DFT results

- BaMnPBi in I-4m2, at the lattice parameters of BaMnPSb: PBEsol net magnetic moment μ 0.0 Bohr magnetons per atom
- YFeO3 in R-3c: PBE net magnetic moment μ 0.6 Bohr magnetons per atom
- KTl6VO6 in R-3m: r2SCAN net magnetic moment μ 0.0 Bohr magnetons per atom
- KCrSe2 in R-3m, (0001) plane strained biaxially by +1.5%, remaining dimensions unchanged: PBE net magnetic moment μ 0.8 Bohr magnetons per atom; vs experiment: unstrained KCrSe2 (R-3m): saturation moment per atom = 0.6825 μB (in a saturating field, 2 K, vibrating-sample magnetometry)